We ran HSE06 on Al3As2Ga3Sb4 [P3m1] and found that its calculated minimum vertical band gap is 0.963 eV and its hole conductivity effective mass (directional harmonic mean) is 0.156 m_e.
We ran HSE06+D3(BJ) on Sn3PtS6Se2 [P3m1] (+1.2% uniaxial strain along [11-20]) and found that its calculated minimum vertical band gap is 2.129 eV.
Measurements on BeTe (F-43m) find a smallest direct gap of 4.1 eV (298 K). We ran MS1 on zinc-blende BeTe and found that its calculated minimum vertical band gap is 4.090 eV.
When Ba3Hf2O7 [I4/mmm] (-1.5% biaxial strain in the (100) plane) is calculated with optB86b-vdW, the calculated minimum vertical band gap is 3.705 eV.
Measurements on CdP2 (P43212) find a band gap of 2.02 eV (single crystal, 293 K). When CdP2 [Pna2_1] is calculated with r²SCAN+D3(BJ), the calculated minimum vertical band gap is 1.964 eV.
We ran LC-ωPBE on As2B3GaSb2 [Cm] (-1% uniaxial strain along [010]) and found that its calculated minimum vertical band gap is 5.335 eV.
When C4Si3Ti [P3m1] is calculated with LC-ωPBE, the calculated minimum vertical band gap is 6.780 eV.
When Cu2S3Sn [Cc] (+0.5% uniaxial strain along [001]) is calculated with HISS, the calculated minimum vertical band gap is 1.403 eV, the strain energy is 0.130 meV atom⁻¹ and the uniaxial stress (+ tensile, − compressive) is 0.421 GPa.